Q: What does optB88-vdW give for Cs2AuInBr6 (I4/mmm, #139) (remark: without LO-TO splitting)?
A: The top zone-centre optical mode is 189 cm-1.

Task: estimate the DFT-PBEsol result for PbZrO3 (Amm2) (-1% uniaxial strain along [010]).
Answer: me* 0.33 m₀

Q: What does PBE+D2 give for In2SeS (P-3m1, #164) (remark: doubtful: it includes the strain energy of another functional's geometry)?
A: The E_f is -0.3 eV per atom.

Q: What does PBEsol+D3(BJ) give for Cs6OBr4 (R-3c, #167) (+0.8% (0001) biaxial strain)?
A: The computed minimum direct band gap is 1.797 eV.

Task: estimate the PET-OMAD-S (machine-learned potential) result for GaAlN2 (P3m1, #156) (ordered P3m1 structure with 17% unlike-atom pairs).
Answer: relative energy taking the P3m1 atomic ordering with 33% unlike-species pairs as zero -0.324 meV per atom

Task: estimate the r²SCAN+rVV10 result for ZrPtP2Br2 (Pm) (remark: doubtful).
Answer: near-Fermi-level density of states (DOS, window half-width ≈ 0.2 eV) 0.330 states/eV per atom

Task: estimate the DFT-PBEsol result for PbSO4 (Pmn21).
Answer: average volume per atom 15 A^3/atom

Task: estimate the DFT-PBEsol result for Sr2ZrRuO6 (I4/m, #87) (ε_biax = +2% in the (001) plane, all other strains zero).
Answer: near-Fermi-level density of states (DOS, window half-width ≈ 0.2 eV) 0.266 states/eV per atom, spin polarisation near the Fermi level -94.65 %, largest local magnetic moment (spin contribution) 1.068 μB, strain energy 11.58 meV per atom and avg. in-plane stress (+ = tension) 7.164 GPa

Q: What does DFT-PBEsol give for Ga2PAs (R3m, #160) (remark: without LO-TO splitting)?
A: The top zone-centre optical mode is 364 cm-1.

Task: estimate the HSEsol result for Ti2GeO6 (C222, #21) (+1.2% axial strain in the [100] direction).
Answer: computed minimum direct band gap 5.401 eV

Task: estimate the DFT-PBE result for CoNiTe2 (P-3m1, #164) (+1% axial strain in the [0001] direction).
Answer: average lateral strain -0.295 %

Q: What does DFT-PBEsol give for CdHg3S4 (P3m1, #156)?
A: The computed band gap is 0.0 eV.

Q: What does PBE+D3 give for Al2AsSb (R3m, #160) (+1.6% (0001) biaxial strain)?
A: The me* is 0.08 m₀.

Task: estimate the SCAN result for rhombohedral perovskite potassium niobium oxide (-1% (0001) biaxial strain) (remark: doubtful: the result may have an error that comes from the set-up or the analysis).
Answer: directional harmonic mean hole mass ⟨1/mh*⟩⁻¹ 1.487 m₀

Q: What does DFT-PBE give for zinc-blende GaAs (F-43m)?
A: The Vickers hardness HV from an empirical formula is 6.000 GPa, the polycrystalline P-wave velocity is 4.805 km/s, the polycrystalline transverse sound velocity is 2.817 km/s and the θD from the mean sound velocity is 322.4 K.
In the lab, it shows a Knoop hardness of 7.35 GPa (Knoop microindentation), a longitudinal speed of sound of 5.24 km/s, a transverse speed of sound of 3.35 km/s (300 K) and a Debye temperature of 362 K (273.2 K, calorimetric).

Task: estimate the DFT-PBEsol result for YPtSb (yttrium platinum antimonide) (F-43m, #216).
Answer: bulk elastic modulus 111 GPa

Task: estimate the MACE-MPA-0+D3(BJ) (machine-learned potential) result for TlPbI3 (Pm-3m).
Answer: average volume per atom 48 A^3/atom
In experiments on TlPbI3 (Cmcm), the volume is 40.81 Å³/atom (diffraction).

Task: estimate the DFT (LDA) result for CsGaF4 (I-4m2, #119).
Answer: directional harmonic mean hole mass ⟨1/mh*⟩⁻¹ 4.707 m₀, Voigt–Reuss–Hill shear modulus 10.93 GPa, VRH Young's modulus 29.57 GPa, C11 59.92 GPa and C12 12.34 GPa

Q: What does SevenNet-0 (machine-learned potential) give for Co3PtSiGe (Pm, #6) (remark: without LO-TO splitting)?
A: The top zone-centre optical mode is 370 cm-1.

Task: estimate the PET-OMat-S (machine-learned potential) result for InGaO3 (R32) (-2.4% biaxial strain in the (0001) plane).
Answer: strain energy 14.73 meV per atom and avg. in-plane stress (+ = tension) -8.694 GPa

Task: estimate the EAM (force field) result for Mo2Co (Fm-3m) (remark: without LO-TO splitting).
Answer: top zone-centre optical mode 239 cm-1

Task: estimate the PBE+D3(BJ) result for SnHgSe2 (Cm, #8).
Answer: Voigt–Reuss–Hill shear modulus 15.17 GPa, VRH Young's modulus 38.93 GPa and νH 0.283

Task: estimate the DFT-PBE result for MnFePtCo5 (Pmmm, #47) (+1% axial strain in the [010] direction).
Answer: average volume per atom 12 A^3/atom

Q: What does rev-vdW-DF2 give for Ge2Ga2Te5 (P-3m1, #164)?
A: The unit-cell parameter a is 4.131 Å, the lattice parameter c is 16.51 Å, the theoretical density is 6.280 g/cm3, the average distance from each atom to its closest neighbor is 2.843 Å, the shortest center-to-vertex distance in the Ge coordination polyhedron is 2.903 Å and the maximum first-shell bond length around germanium is 2.975 Å.